{"compound": "AgSbTe", "space_group": "C2/c", "method": "PET-OMat-S (machine-learned potential)", "cell volume per atom [Å³/atom]": 30}
{"compound": "SnCdPbS3", "space_group": "P3m1, trigonal", "system": "+1.5% (0001) biaxial strain", "method": "vdW-DF3-opt1", "cell volume per atom [Å³/atom]": 24}
{"compound": "Ga2InGe", "space_group": "R-3m, rhombohedral", "method": "mBEEF", "cell volume per atom [Å³/atom]": 20}
{"compound": "Ba3Hf3Sb5P", "space_group": "Cm", "method": "PBEsol", "cell volume per atom [Å³/atom]": 30}
{"compound": "NiZr2Y", "space_group": "P4mm, tetragonal", "method": "HSE06", "cell volume per atom [Å³/atom]": 22}
{"compound": "Nb3TiC3", "space_group": "R3m, rhombohedral", "method": "HSE06", "cell volume per atom [Å³/atom]": 12}
{"compound": "AgSrO2", "space_group": "C2/m, monoclinic", "method": "PBEsol", "cell volume per atom [Å³/atom]": 15}
{"compound": "ordered In0.25Ga0.75P0.75Sb0.25", "space_group": "P3m1, trigonal", "method": "HSEsol+SOC", "cell volume per atom [Å³/atom]": 23}
{"compound": "AlSBr", "space_group": "P3m1", "method": "PET-OMat-S+D3(BJ) (machine-learned potential)", "cell volume per atom [Å³/atom]": 22}
{"compound": "half-Heusler ZnLiAs", "system": "uniaxial strain ε = +1% along [110]", "method": "SevenNet-l3i5 (machine-learned potential)", "cell volume per atom [Å³/atom]": 18}
{"compound": "Ag4Y3LaTe8", "space_group": "P1, triclinic", "method": "MACE-MPA-0+D3(BJ) (machine-learned potential)", "cell volume per atom [Å³/atom]": 29}
{"compound": "Ba2CN2Br2", "space_group": "C2/m", "system": "-0.5% biaxial strain in the (001) plane", "method": "r2SCAN", "cell volume per atom [Å³/atom]": 27}
{"compound": "Ir4S3OCl4", "space_group": "P3m1, trigonal", "method": "HSE06+D3", "cell volume per atom [Å³/atom]": 19}
{"compound": "In4GaP4Bi", "space_group": "Imm2", "method": "r2SCAN", "cell volume per atom [Å³/atom]": 27}
{"compound": "antiperovskite SnSr3O", "method": "r2SCAN", "cell volume per atom [Å³/atom]": 27}
{"compound": "B1 SrO", "measured": "volume 17.19 Å³/atom (298 K, diffraction)", "method": "LDA", "cell volume per atom [Å³/atom]": 16}
{"compound": "rock-salt GaN", "measured": "GaN (P63mc): volume 11.52 Å³/atom (diffraction)", "method": "PBEsol", "cell volume per atom [Å³/atom]": 9}
{"compound": "D022 Pd3Ta", "system": "uniaxial strain ε = +3.6% along [100]", "measured": "unstrained Pd3Ta (I4/mmm): volume 15.01 Å³/atom (diffraction)", "method": "PET-MAD-S 1.6 (machine-learned potential)", "cell volume per atom [Å³/atom]": 15}
{"compound": "RuGe2Al6", "space_group": "P-62m", "method": "PBEsol", "cell volume per atom [Å³/atom]": 16}
{"compound": "Cd3Hg2Zn3S8", "space_group": "P3m1", "method": "r2SCAN+SOC", "cell volume per atom [Å³/atom]": 23}
{"compound": "VZrTiSe6", "space_group": "R3, rhombohedral", "method": "rVV10", "cell volume per atom [Å³/atom]": 23}
{"compound": "Al3InPAs3", "space_group": "Cm", "method": "PBEsol", "cell volume per atom [Å³/atom]": 19}
{"compound": "RuGe2", "space_group": "C2/m, monoclinic", "system": "uniaxial strain ε = -0.5% along [100]", "method": "r2SCAN", "cell volume per atom [Å³/atom]": 16}
{"compound": "Mg7S2Se3Te2", "space_group": "R3m, rhombohedral", "method": "vdW-DF-cx", "cell volume per atom [Å³/atom]": 27}
{"compound": "ordered Si0.5Sn0.5", "space_group": "P-6m2, hexagonal", "system": "external pressure of 1 GPa", "method": "r2SCAN+D3(BJ)", "cell volume per atom [Å³/atom]": 26}
{"compound": "Cd2ZnBeSeTe3", "space_group": "Amm2, orthorhombic", "method": "MACE-MPA-0+D3(BJ) (machine-learned potential)", "cell volume per atom [Å³/atom]": 28}
{"compound": "AlInBSb3", "space_group": "Cm, monoclinic", "method": "PBEsol", "cell volume per atom [Å³/atom]": 27}
{"compound": "ordered Ga0.75Al0.25P", "space_group": "Amm2, orthorhombic", "method": "PET-MAD-S 1.6 (machine-learned potential)", "cell volume per atom [Å³/atom]": 20}
{"compound": "Ba6MgZnS8", "space_group": "R32", "method": "HISS+SOC", "cell volume per atom [Å³/atom]": 29}
{"compound": "NbZrN2", "space_group": "C2/m, monoclinic", "method": "r2SCAN+D3(BJ)", "cell volume per atom [Å³/atom]": 11}
{"compound": "ordered Mg0.2Cd0.8S0.4Se0.6", "space_group": "Imm2, orthorhombic", "system": "+3% (001) biaxial strain", "method": "PET-OMat-S (machine-learned potential)", "cell volume per atom [Å³/atom]": 28}
{"compound": "ordered Hg0.4Cd0.6S0.4Te0.6", "space_group": "Imm2, orthorhombic", "method": "Stillinger-Weber (force field)", "cell volume per atom [Å³/atom]": 30}